Simulation summary

GeSe2 in P3121 | B1WC | volume 25.9 Å³/atom
InPt₂Sc₃ in P4/mmm | r2SCAN | calculated band gap 0.00 eV
LaCo2Ge2 in I4/mmm | r2SCAN | density of states within about 0.2 eV of the Fermi level 0.701 states/eV per atom
PbGe₃C₂ in P3m1, at 5 GPa | HSE06 (remark: without LO-TO splitting) | highest zone-center phonon frequency 717 cm-1
GaAuYMg in F4̄3m, uniaxial strain ε = +2% along [110] | HSE06 | energy relative to the unstrained cell 2.117 meV/atom | uniaxial stress, positive in tension 1.578 GPa
B33 TiNi in Cmcm, (001) biaxial strain, ε = -0.5% | HSE06 | volume 13.4 Å³/atom; vs measured: unstrained TiNi (P21/m): volume = 13.69 Å³/atom (diffraction)
ordered Cd₀.₂₅Zn₀.₇₅S in R3m | WC | calculated band gap 1.42 eV; vs measured: Cd0.25Zn0.75S (alloy, P63mc): band gap = 3.2 eV (film, optical absorption)
GaAl2P2Sb in P3m1 | PET-MAD-S 1.6 (machine-learned potential) | volume 23.1 Å³/atom
ordered Mg₀.₅Zn₀.₅O in I4₁/amd, at 2.5 GPa | r2SCAN | change in volume -1.367 %
CuAuMg₄ in I422 | r2SCAN | calculated band gap 0.00 eV
ZrNiO₃ in R3̄, (101̄0) biaxial strain, ε = +0.5% | PBEsol | largest spin moment on one atom 1.560 μB | energy relative to the unstrained cell 0.367 meV/atom | mean in-plane stress, positive in tension 1.060 GPa
ordered In₀.₈Al₀.₂P₀.₂As₀.₈ in Imm2 | SOGGA11 | calculated smallest direct gap 0.361 eV
AgAlSiO4 in I-4 | PET-MAD-S 1.6+D3(BJ) (machine-learned potential) | elastic constant C44 37.16 GPa | Poisson's ratio (Hill average) 0.321 | longitudinal speed of sound in a polycrystal 5.538 km/s | transverse speed of sound in a polycrystal 2.843 km/s | elastic Debye temperature 400.5 K
In2Ga2NSb3 in P3m1, +1.2% shear strain between [11-20] and [0001] | r2SCAN (remark: without LO-TO splitting) | highest zone-center phonon frequency 508 cm-1
Au₅Pd₃Pt₄ in Cm | HSE12 | density of states within about 0.4 eV of the Fermi level 0.473 states/eV per atom
Zn₃CaSeTe₃ in R3m | PBEsol+D3(BJ) (remark: doubtful: it includes the strain energy of another functional's geometry) | formation energy -0.61 eV/atom
ordered CuBS₁.₅Se₀.₅ in C2, (001) biaxial strain, ε = -1% | r2SCAN | static dielectric constant 9.3
ordered In₀.₂Ga₀.₆Al₀.₂Sb in R3m, (0001) biaxial strain, ε = +1% | r2SCAN+SOC | energy relative to the unstrained cell 2.083 meV/atom | mean in-plane stress, positive in tension 1.085 GPa
AgCu in Fd3̄m | r2SCAN | volume 14.6 Å³/atom
Y3Au2In in P4/mmm, +1% biaxial strain in the (100) plane | r2SCAN+SOC | volume 24.4 Å³/atom
D022 TaAl3 in I4/mmm, -0.5% biaxial strain in the (100) plane | EAM (force field) | energy relative to the unstrained cell -0.186 meV/atom | mean in-plane stress, positive in tension 0.371 GPa
AgCu₃YMg in R3m | r2SCAN (remark: without LO-TO splitting) | highest zone-center phonon frequency 251 cm-1
ordered Ge₀.₇₅Si₀.₂₅ in Pmma, (010) biaxial strain, ε = +3% | r2SCAN (remark: without LO-TO splitting) | highest zone-center phonon frequency 386 cm-1
AlInSe₃ in Cc | PBEsol | formation energy -0.65 eV/atom